Relaxed structures from a DFT study of Be on Si's site in Si2CN4 (Aea2)

They can include metastable forms and reference structures, such as a clean host or a free molecule. Learned potentials proposed many of the starting structures, and made any amorphous part.

A periodic cell (BeC12N48Si23, charge +3, net moment 1 μB), relaxed in HSE06:
84
Lattice="10.9346 0 0 5.4673 -6.963 -7.2743 5.4673 6.963 -7.2743" pbc="T T T"
C 16.31 -0.018 -14.438
C 21.603 0.063 -14.401
N 13.679 1.223 -12.216
C 13.698 0.017 -12.074
N 18.848 1.15 -11.999
N 13.73 -1.166 -11.917
C 19.139 -0.01 -11.892
N 19.411 -1.172 -11.742
N 11.763 3.059 -11.147
Si 13.216 -4.262 -9.752
Si 7.709 -4.244 -9.737
Si 10.418 -2.769 -9.664
Si 15.853 -2.686 -9.739
Si 17.01 2.884 -9.684
Si 8.848 4.091 -9.746
Si 14.292 4.149 -9.561
N 16.636 1.227 -9.474
Si 11.581 2.755 -9.489
N 10.524 -1.135 -9.38
C 16.408 0.062 -9.408
N 16.151 -1.118 -9.283
C 10.905 0.002 -9.303
N 11.274 1.129 -9.164
N 17.09 -3.74 -9.069
N 7.608 3.18 -8.962
N 8.932 -3.334 -8.905
N 14.434 -3.304 -8.906
N 10.322 3.762 -8.908
N 15.825 3.833 -8.878
N 11.841 -3.472 -8.781
N 13.105 3.152 -8.817
Be 16.256 -4.311 -7.791
Si 13.265 -2.684 -7.789
N 13.345 -1.092 -7.464
N 10.901 -5.791 -7.352
N 15.933 -5.727 -7.287
Si 8.693 -2.799 -7.304
Si 7.72 2.816 -7.281
Si 11.331 -4.217 -7.204
C 13.451 0.074 -7.156
Si 10.444 4.134 -7.235
Si 15.969 4.222 -7.206
N 8.209 -1.24 -7.073
C 8.138 -0.029 -7.07
Si 13.234 2.858 -7.14
N 8.054 1.156 -7.038
N 10.768 5.774 -6.97
N 5.418 5.848 -6.933
N 13.578 1.208 -6.821
N 12.855 -3.746 -6.519
N 6.225 3.188 -6.502
N 11.679 3.205 -6.479
N 8.931 3.755 -6.513
N 14.457 3.835 -6.453
N 5.985 -3.434 -6.399
N 10.097 -3.268 -6.444
N 7.234 -3.521 -6.282
Si 13.176 -4.148 -4.878
N 5.439 -1.32 -4.854
Si 6.026 2.749 -4.858
Si 8.718 4.161 -4.869
Si 10.434 -2.761 -4.802
C 5.563 -0.113 -4.787
Si 11.48 2.862 -4.812
Si 14.268 4.166 -4.789
Si 5.179 -2.967 -4.727
N 10.737 -1.11 -4.735
N 5.688 1.073 -4.706
Si 7.789 -4.165 -4.623
C 10.887 0.076 -4.627
N 11.019 1.263 -4.487
N 3.592 -3.311 -4.173
N 11.707 -3.678 -4.077
N 7.546 3.13 -4.099
N 13.034 3.161 -4.105
N 10.253 3.9 -4.113
N 8.975 -3.165 -3.965
N 4.838 3.699 -4.017
N 3.046 -1.216 -2.358
C 2.714 -0.071 -2.273
N 7.748 1.093 -2.157
C 8.112 -0.055 -2.109
N 2.387 1.084 -2.146
N 8.43 -1.195 -2.016

A periodic cell (BeC12N48Si23, charge +2), relaxed in DD-RSH-CAM with forces of up to 0.11 eV/Å left:
84
Lattice="10.9346 0 0 5.4673 -6.963 -7.2743 5.4673 6.963 -7.2743" pbc="T T T"
C 16.304 -0.022 -14.423
C 21.672 0.005 -14.35
N 13.622 1.22 -12.137
C 13.686 0.017 -12.041
N 18.871 1.167 -12.014
N 13.756 -1.16 -11.939
C 19.157 0.01 -11.927
N 19.429 -1.147 -11.807
N 11.769 3.111 -11.109
Si 13.217 -4.234 -9.751
Si 7.647 -4.201 -9.717
Si 10.41 -2.779 -9.66
Si 15.896 -2.748 -9.698
Si 16.991 2.857 -9.677
Si 8.822 4.111 -9.723
C 16.375 0.055 -9.473
N 16.622 1.219 -9.507
Si 11.561 2.771 -9.472
Si 14.285 4.157 -9.544
N 10.586 -1.14 -9.418
N 16.109 -1.107 -9.395
C 10.931 -0.001 -9.347
N 11.275 1.13 -9.226
N 17.093 -3.759 -9.07
N 8.94 -3.323 -8.902
N 14.376 -3.234 -8.945
N 7.581 3.192 -8.948
N 10.288 3.738 -8.881
N 15.802 3.804 -8.864
N 11.82 -3.492 -8.769
N 13.072 3.198 -8.797
Be 16.482 -4.431 -7.805
Si 13.247 -2.677 -7.797
N 13.283 -1.091 -7.442
N 10.952 -5.802 -7.293
Si 8.694 -2.794 -7.311
Si 7.71 2.811 -7.275
N 16.088 -5.781 -7.198
Si 11.331 -4.214 -7.189
C 13.389 0.075 -7.177
Si 10.415 4.128 -7.219
Si 15.958 4.18 -7.197
N 8.256 -1.226 -7.058
C 8.153 -0.026 -7.085
N 8.045 1.149 -7.074
Si 13.204 2.87 -7.133
N 10.711 5.777 -6.998
N 13.509 1.21 -6.876
N 5.413 5.783 -6.904
N 12.844 -3.722 -6.507
N 6.213 3.153 -6.496
N 11.666 3.235 -6.459
N 8.915 3.739 -6.49
N 10.086 -3.28 -6.429
N 14.451 3.797 -6.439
N 6.019 -3.407 -6.345
N 7.243 -3.502 -6.226
Si 13.177 -4.13 -4.87
Si 10.432 -2.764 -4.79
N 5.421 -1.295 -4.828
C 5.553 -0.097 -4.755
Si 6.018 2.754 -4.849
Si 11.473 2.871 -4.792
Si 8.724 4.157 -4.848
Si 14.258 4.17 -4.785
Si 5.179 -2.943 -4.694
N 10.722 -1.118 -4.73
C 10.906 0.063 -4.655
N 5.688 1.079 -4.675
Si 7.783 -4.157 -4.577
N 11.074 1.237 -4.561
N 3.592 -3.304 -4.151
N 11.709 -3.674 -4.065
N 7.522 3.15 -4.094
N 13.017 3.206 -4.096
N 10.232 3.861 -4.097
N 4.827 3.702 -4.018
N 8.983 -3.171 -3.938
N 3.059 -1.201 -2.358
C 2.767 -0.042 -2.295
N 2.489 1.113 -2.203
N 7.827 1.115 -2.181
N 8.454 -1.174 -2.051
C 8.159 -0.033 -2.134

A periodic cell (BeC12N48Si23, charge -2), relaxed in DD-RSH-CAM with forces of up to 0.12 eV/Å left:
84
Lattice="10.9346 0 0 5.4673 -6.963 -7.2743 5.4673 6.963 -7.2743" pbc="T T T"
C 10.941 0.013 -14.319
C 16.401 0.006 -14.341
N 13.843 -1.165 -11.895
N 19.322 -1.188 -11.886
C 13.654 0.016 -11.905
C 19.133 -0.011 -11.908
N 13.471 1.189 -11.861
N 18.93 1.164 -11.881
Si 7.633 -4.129 -9.663
Si 13.146 -4.139 -9.683
Si 15.901 -2.864 -9.655
Si 10.398 -2.826 -9.683
Si 11.47 2.827 -9.692
Si 16.931 2.813 -9.677
Si 8.732 4.148 -9.681
Si 14.21 4.133 -9.682
N 10.762 -1.177 -9.499
N 16.168 -1.172 -9.484
C 10.94 0.001 -9.502
C 16.387 -0.006 -9.485
N 11.118 1.181 -9.463
N 16.598 1.174 -9.452
N 17.106 -3.771 -8.96
N 11.637 -3.762 -8.929
N 8.908 -3.201 -8.928
N 14.36 -3.205 -8.933
N 7.502 3.202 -8.921
N 12.97 3.203 -8.92
N 10.235 3.756 -8.917
N 15.707 3.756 -8.919
Be 6.009 -4.14 -7.27
Si 11.47 -4.128 -7.256
Si 7.669 2.82 -7.255
Si 13.138 2.809 -7.254
Si 10.403 4.144 -7.254
Si 8.711 -2.844 -7.247
Si 14.243 -2.846 -7.246
Si 15.884 4.187 -7.248
N 5.66 -5.797 -7.068
N 8.459 -1.155 -7.082
N 13.768 -1.194 -7.093
C 8.241 0.01 -7.078
C 13.624 -0.016 -7.086
N 11.114 -5.78 -7.047
N 8.042 1.19 -7.037
N 13.463 1.17 -7.043
N 5.289 5.76 -6.975
N 10.756 5.789 -7.048
N 12.971 -3.775 -6.499
N 7.524 -3.728 -6.495
N 10.258 -3.18 -6.501
N 15.694 -3.167 -6.497
N 6.163 3.177 -6.506
N 11.633 3.207 -6.494
N 14.37 3.743 -6.504
N 8.897 3.774 -6.499
Si 7.651 -4.118 -4.888
Si 4.934 -2.835 -4.88
Si 13.149 -4.146 -4.835
Si 10.402 -2.825 -4.829
Si 6.002 2.809 -4.84
Si 11.47 2.83 -4.818
Si 14.209 4.13 -4.843
Si 8.733 4.162 -4.827
N 5.257 -1.175 -4.556
N 10.749 -1.177 -4.595
C 5.462 -0.005 -4.604
C 10.932 0.001 -4.63
N 5.665 1.174 -4.6
N 11.112 1.179 -4.63
N 11.641 -3.764 -4.072
N 6.169 -3.741 -4.066
N 3.435 -3.215 -4.06
N 8.907 -3.215 -4.066
N 7.504 3.202 -4.079
N 12.989 3.189 -4.093
N 4.777 3.754 -4.078
N 10.234 3.776 -4.083
N 2.917 -1.182 -2.171
N 8.386 -1.183 -2.191
C 2.751 0.004 -2.222
C 8.197 -0.006 -2.216
N 2.603 1.18 -2.248
N 7.991 1.167 -2.211

A periodic cell (BeC12N48Si23, charge -1, net moment 1 μB), relaxed in DD-RSH-CAM with forces of up to 0.16 eV/Å left:
84
Lattice="10.9346 0 0 5.4673 -6.963 -7.2743 5.4673 6.963 -7.2743" pbc="T T T"
C 10.944 -0.041 -14.289
C 16.402 0.008 -14.34
N 13.829 -1.17 -11.921
N 19.332 -1.187 -11.909
C 13.647 0.013 -11.918
C 19.138 -0.01 -11.919
N 13.453 1.186 -11.882
N 18.947 1.166 -11.898
Si 7.637 -4.132 -9.658
Si 13.146 -4.138 -9.681
Si 15.896 -2.855 -9.66
Si 10.403 -2.822 -9.681
Si 11.465 2.825 -9.696
Si 16.944 2.798 -9.689
Si 14.201 4.137 -9.687
Si 8.733 4.151 -9.685
N 10.763 -1.175 -9.506
N 16.161 -1.169 -9.498
C 10.942 0.003 -9.501
C 16.379 -0.005 -9.493
N 11.12 1.183 -9.458
N 16.59 1.175 -9.451
N 11.638 -3.763 -8.93
N 17.107 -3.758 -8.947
N 8.911 -3.204 -8.929
N 14.365 -3.208 -8.931
N 7.507 3.197 -8.923
N 12.967 3.206 -8.924
N 10.235 3.761 -8.922
N 15.711 3.75 -8.922
Si 11.474 -4.132 -7.257
Be 6.046 -3.975 -7.28
Si 8.726 -2.837 -7.251
Si 14.241 -2.84 -7.251
Si 7.687 2.812 -7.26
Si 13.118 2.794 -7.263
Si 15.851 4.064 -7.256
Si 10.407 4.152 -7.259
N 5.71 -5.837 -7.053
N 8.472 -1.152 -7.087
N 13.785 -1.193 -7.096
C 8.239 0.009 -7.075
C 13.632 -0.018 -7.085
N 11.116 -5.778 -7.049
N 8.014 1.185 -7.023
N 13.472 1.169 -7.036
N 10.757 5.791 -7.042
N 5.228 5.741 -6.91
N 12.976 -3.771 -6.503
N 7.523 -3.727 -6.502
N 10.26 -3.183 -6.502
N 15.699 -3.182 -6.499
N 6.179 3.209 -6.499
N 11.63 3.205 -6.497
N 14.356 3.743 -6.504
N 8.902 3.773 -6.504
Si 7.653 -4.119 -4.883
Si 4.937 -2.829 -4.875
Si 13.151 -4.144 -4.838
Si 10.407 -2.82 -4.832
Si 6.006 2.81 -4.825
Si 11.464 2.824 -4.823
Si 14.2 4.127 -4.827
Si 8.736 4.158 -4.831
N 5.259 -1.172 -4.568
N 10.754 -1.179 -4.584
C 5.46 -0.003 -4.621
C 10.935 -0.001 -4.628
N 5.66 1.177 -4.629
N 11.112 1.177 -4.63
N 11.641 -3.767 -4.077
N 6.169 -3.742 -4.071
N 3.437 -3.208 -4.068
N 8.908 -3.213 -4.068
N 7.507 3.201 -4.077
N 12.98 3.186 -4.085
N 4.775 3.759 -4.079
N 10.235 3.774 -4.081
N 2.896 -1.187 -2.152
N 8.428 -1.18 -2.152
C 2.741 0.001 -2.214
C 8.211 -0.005 -2.207
N 2.583 1.176 -2.231
N 7.999 1.166 -2.212

A periodic cell (BeC12N48Si23, net moment 2 μB), relaxed in DD-RSH-CAM with forces of up to 0.11 eV/Å left:
84
Lattice="10.9346 0 0 5.4673 -6.963 -7.2743 5.4673 6.963 -7.2743" pbc="T T T"
C 10.925 -0.012 -14.349
C 16.402 0.007 -14.341
N 13.846 -1.171 -11.877
N 19.312 -1.185 -11.905
C 13.656 0.012 -11.91
C 19.129 -0.005 -11.922
N 13.46 1.183 -11.903
N 18.948 1.171 -11.906
Si 7.715 -4.171 -9.703
Si 13.132 -4.149 -9.686
Si 10.405 -2.806 -9.686
Si 15.834 -2.793 -9.698
Si 11.47 2.826 -9.695
Si 16.95 2.809 -9.694
Si 8.742 4.129 -9.681
Si 14.2 4.138 -9.689
N 10.735 -1.167 -9.487
C 10.932 0.009 -9.491
C 16.444 -0.014 -9.466
N 11.127 1.184 -9.458
N 16.619 1.16 -9.462
N 16.273 -1.198 -9.43
N 11.631 -3.756 -8.931
N 17.126 -3.719 -8.93
N 8.897 -3.208 -8.928
N 14.371 -3.221 -8.932
N 7.505 3.194 -8.921
N 12.97 3.206 -8.922
N 15.71 3.739 -8.926
N 10.24 3.759 -8.919
Si 11.473 -4.134 -7.258
Si 7.682 2.807 -7.256
Si 13.119 2.8 -7.262
Si 15.853 4.066 -7.263
Si 10.401 4.155 -7.257
Be 6.03 -4.015 -7.186
Si 8.726 -2.837 -7.237
Si 14.241 -2.835 -7.242
N 5.687 -5.805 -7.135
N 11.131 -5.782 -7.056
N 8.473 -1.157 -7.094
N 13.83 -1.181 -7.111
C 8.226 0.003 -7.074
C 13.646 -0.009 -7.087
N 7.982 1.175 -7.018
N 13.456 1.172 -7.027
N 10.739 5.793 -7.038
N 16.16 5.77 -6.959
N 12.974 -3.762 -6.507
N 7.518 -3.727 -6.499
N 10.258 -3.188 -6.503
N 15.697 -3.191 -6.492
N 6.178 3.22 -6.495
N 11.627 3.207 -6.499
N 8.896 3.768 -6.5
N 14.36 3.752 -6.507
Si 7.659 -4.116 -4.875
Si 4.938 -2.828 -4.866
Si 13.154 -4.14 -4.845
Si 10.41 -2.822 -4.836
Si 5.997 2.809 -4.823
Si 11.463 2.815 -4.837
Si 14.197 4.143 -4.836
Si 8.722 4.16 -4.836
N 5.26 -1.17 -4.582
N 10.761 -1.176 -4.605
C 5.451 0 -4.622
C 10.932 0.002 -4.623
N 5.636 1.184 -4.615
N 11.101 1.184 -4.59
N 11.646 -3.765 -4.078
N 6.173 -3.743 -4.07
N 3.436 -3.208 -4.063
N 8.913 -3.208 -4.07
N 7.502 3.199 -4.079
N 12.981 3.181 -4.09
N 4.766 3.767 -4.081
N 10.233 3.769 -4.081
N 2.911 -1.192 -2.159
N 8.439 -1.177 -2.151
C 2.698 -0.025 -2.206
C 8.212 -0.006 -2.202
N 2.466 1.148 -2.203
N 7.999 1.166 -2.201

A periodic cell (BeC12N48Si23, charge +1, net moment 3 μB), relaxed in DD-RSH-CAM:
84
Lattice="10.9346 0 0 5.4673 -6.963 -7.2743 5.4673 6.963 -7.2743" pbc="T T T"
C 10.916 -0.016 -14.349
C 16.404 0.004 -14.338
N 13.498 1.194 -12.056
C 13.678 0.012 -11.995
N 13.853 -1.162 -11.919
N 19.314 -1.183 -11.902
C 19.131 -0.003 -11.921
N 18.953 1.173 -11.906
Si 7.713 -4.177 -9.714
Si 13.138 -4.144 -9.685
Si 10.414 -2.805 -9.695
Si 15.833 -2.786 -9.704
Si 11.466 2.827 -9.679
Si 16.95 2.805 -9.694
Si 8.739 4.132 -9.682
Si 14.203 4.154 -9.669
N 10.711 -1.166 -9.456
C 10.928 0.008 -9.486
C 16.452 -0.016 -9.464
N 11.141 1.179 -9.476
N 16.624 1.159 -9.459
N 16.286 -1.201 -9.425
N 11.634 -3.753 -8.932
N 17.121 -3.73 -8.931
N 8.895 -3.209 -8.928
N 14.376 -3.215 -8.93
N 7.506 3.194 -8.921
N 12.972 3.207 -8.924
N 15.713 3.74 -8.926
N 10.237 3.762 -8.92
Si 11.489 -4.148 -7.264
Si 8.789 -2.773 -7.276
Si 7.677 2.82 -7.258
Si 13.121 2.798 -7.261
Si 15.849 4.054 -7.262
Si 10.407 4.154 -7.258
Be 5.948 -4.082 -7.233
Si 14.247 -2.824 -7.242
N 5.686 -5.81 -7.13
N 11.136 -5.784 -7.052
N 13.853 -1.176 -7.093
C 13.658 -0.006 -7.077
N 8.371 -1.183 -7.007
C 8.173 -0.001 -7.038
N 7.969 1.167 -7.026
N 13.459 1.173 -7.025
N 10.731 5.793 -7.033
N 16.163 5.767 -6.963
N 12.98 -3.753 -6.505
N 7.501 -3.703 -6.493
N 10.245 -3.214 -6.5
N 15.717 -3.195 -6.489
N 6.177 3.214 -6.495
N 11.629 3.204 -6.5
N 8.901 3.758 -6.503
N 14.358 3.756 -6.505
Si 4.929 -2.82 -4.856
Si 7.672 -4.131 -4.786
Si 13.153 -4.144 -4.843
Si 10.417 -2.818 -4.829
Si 5.997 2.807 -4.823
Si 11.462 2.813 -4.84
Si 8.726 4.145 -4.842
Si 14.196 4.147 -4.835
N 5.277 -1.176 -4.577
N 10.755 -1.177 -4.628
C 5.46 -0.002 -4.619
C 10.93 0.002 -4.631
N 5.644 1.18 -4.615
N 11.099 1.183 -4.586
N 11.641 -3.769 -4.08
N 6.174 -3.746 -4.068
N 3.435 -3.206 -4.064
N 8.91 -3.193 -4.061
N 7.501 3.209 -4.077
N 12.979 3.179 -4.091
N 4.767 3.765 -4.081
N 10.233 3.772 -4.084
N 2.916 -1.186 -2.164
C 2.699 -0.02 -2.191
C 8.217 0.004 -2.196
N 2.46 1.154 -2.156
N 8.003 1.175 -2.199
N 8.446 -1.167 -2.142

A periodic cell (BeC12N48Si23, charge +3, net moment 1 μB), relaxed in DD-RSH-CAM with forces of up to 0.16 eV/Å left:
84
Lattice="10.9346 0 0 5.4673 -6.963 -7.2743 5.4673 6.963 -7.2743" pbc="T T T"
C 16.306 -0.023 -14.421
C 21.636 -0.001 -14.399
N 13.606 1.211 -12.147
C 13.692 0.012 -12.039
N 18.889 1.17 -12.012
N 13.786 -1.164 -11.92
C 19.154 0.009 -11.927
N 19.404 -1.153 -11.805
N 11.766 3.123 -11.13
Si 13.199 -4.253 -9.756
Si 7.738 -4.233 -9.751
Si 10.417 -2.763 -9.662
Si 15.817 -2.688 -9.734
Si 16.996 2.859 -9.686
Si 8.82 4.098 -9.731
Si 14.286 4.148 -9.558
N 16.647 1.197 -9.514
Si 11.556 2.778 -9.491
N 10.575 -1.135 -9.394
C 16.428 0.04 -9.44
N 16.196 -1.139 -9.312
C 10.919 0.008 -9.347
N 11.258 1.139 -9.246
N 17.084 -3.758 -9.063
N 7.579 3.19 -8.95
N 8.924 -3.305 -8.895
N 14.38 -3.257 -8.94
N 10.287 3.751 -8.892
N 15.798 3.78 -8.871
N 11.82 -3.493 -8.772
N 13.068 3.193 -8.811
Si 13.24 -2.674 -7.799
Be 16.396 -4.398 -7.736
N 13.307 -1.088 -7.475
N 10.941 -5.8 -7.283
N 16.038 -5.788 -7.265
Si 8.728 -2.771 -7.294
Si 7.704 2.814 -7.276
Si 11.34 -4.22 -7.188
C 13.395 0.077 -7.191
Si 10.418 4.131 -7.228
Si 15.951 4.176 -7.209
C 8.151 -0.02 -7.072
N 8.038 1.153 -7.068
Si 13.204 2.868 -7.147
N 8.254 -1.222 -7.043
N 10.719 5.776 -7.003
N 13.5 1.21 -6.881
N 5.389 5.785 -6.939
N 12.854 -3.726 -6.516
N 6.212 3.167 -6.493
N 11.665 3.231 -6.465
N 8.917 3.74 -6.497
N 6.029 -3.412 -6.374
N 10.108 -3.27 -6.432
N 14.449 3.792 -6.444
N 7.257 -3.504 -6.247
Si 13.182 -4.134 -4.879
N 5.418 -1.287 -4.854
Si 8.711 4.149 -4.858
Si 10.44 -2.766 -4.789
C 5.546 -0.089 -4.772
Si 6.009 2.757 -4.85
Si 11.476 2.855 -4.81
Si 14.257 4.179 -4.796
Si 5.176 -2.924 -4.703
N 10.731 -1.117 -4.713
N 5.675 1.087 -4.682
Si 7.783 -4.163 -4.587
C 10.909 0.061 -4.633
N 11.073 1.238 -4.524
N 3.59 -3.293 -4.159
N 11.714 -3.682 -4.071
N 7.515 3.151 -4.094
N 13.016 3.199 -4.096
N 10.232 3.845 -4.092
N 8.989 -3.187 -3.951
N 4.814 3.701 -4.011
N 3.026 -1.207 -2.349
C 2.733 -0.059 -2.289
N 2.439 1.101 -2.191
N 7.81 1.103 -2.176
N 8.463 -1.181 -2.06
C 8.153 -0.044 -2.137

A periodic cell (BeC12N48Si23, charge +3, net moment 1 μB), relaxed in HSE06 with forces of up to 0.14 eV/Å left:
84
Lattice="10.9346 0 0 5.4673 -6.963 -7.2743 5.4673 6.963 -7.2743" pbc="T T T"
C 16.313 -0.022 -14.424
C 21.624 0.048 -14.383
N 13.648 1.222 -12.206
C 13.689 0.017 -12.068
N 18.884 1.166 -11.999
N 13.741 -1.166 -11.917
C 19.145 0 -11.896
N 19.389 -1.169 -11.749
N 11.77 3.086 -11.145
Si 13.208 -4.254 -9.755
Si 7.711 -4.237 -9.745
Si 10.413 -2.763 -9.669
Si 15.848 -2.696 -9.736
Si 17.005 2.874 -9.693
Si 8.836 4.089 -9.743
Si 14.29 4.147 -9.562
N 16.611 1.219 -9.5
Si 11.572 2.769 -9.493
N 10.544 -1.137 -9.368
C 16.421 0.049 -9.414
N 16.201 -1.138 -9.273
C 10.896 0.01 -9.31
N 11.236 1.147 -9.189
N 17.087 -3.756 -9.069
N 7.602 3.163 -8.966
N 8.927 -3.324 -8.907
N 14.404 -3.267 -8.935
N 10.314 3.775 -8.91
N 15.824 3.827 -8.884
N 11.826 -3.478 -8.786
N 13.101 3.15 -8.82
Be 16.345 -4.34 -7.756
Si 13.255 -2.677 -7.796
N 13.321 -1.089 -7.454
N 10.913 -5.794 -7.318
N 15.974 -5.736 -7.253
Si 8.703 -2.798 -7.301
Si 7.717 2.808 -7.282
Si 11.339 -4.219 -7.203
C 13.44 0.076 -7.155
Si 10.433 4.132 -7.234
Si 15.964 4.208 -7.212
C 8.141 -0.034 -7.059
Si 13.228 2.858 -7.142
N 8.222 -1.244 -7.042
N 8.052 1.149 -7.045
N 10.76 5.769 -6.971
N 5.419 5.83 -6.932
N 13.577 1.211 -6.826
N 12.861 -3.744 -6.523
N 6.218 3.175 -6.506
N 11.672 3.203 -6.484
N 8.921 3.753 -6.513
N 14.451 3.838 -6.458
N 6 -3.431 -6.394
N 10.107 -3.266 -6.448
N 7.25 -3.516 -6.272
Si 13.183 -4.137 -4.882
N 5.437 -1.311 -4.886
Si 6.019 2.749 -4.858
Si 8.715 4.159 -4.869
Si 10.438 -2.765 -4.805
C 5.551 -0.106 -4.792
Si 11.476 2.859 -4.817
Si 14.261 4.173 -4.794
Si 5.182 -2.954 -4.731
N 10.738 -1.117 -4.72
N 5.665 1.079 -4.684
Si 7.791 -4.161 -4.618
C 10.889 0.07 -4.624
N 11.024 1.257 -4.494
N 3.595 -3.295 -4.173
N 11.709 -3.685 -4.083
N 7.539 3.128 -4.104
N 13.032 3.163 -4.112
N 10.249 3.891 -4.112
N 8.982 -3.168 -3.964
N 4.833 3.71 -4.025
N 3.001 -1.225 -2.348
C 2.708 -0.07 -2.273
N 2.416 1.095 -2.152
C 8.121 -0.052 -2.111
N 7.779 1.103 -2.149
N 8.42 -1.198 -2.026
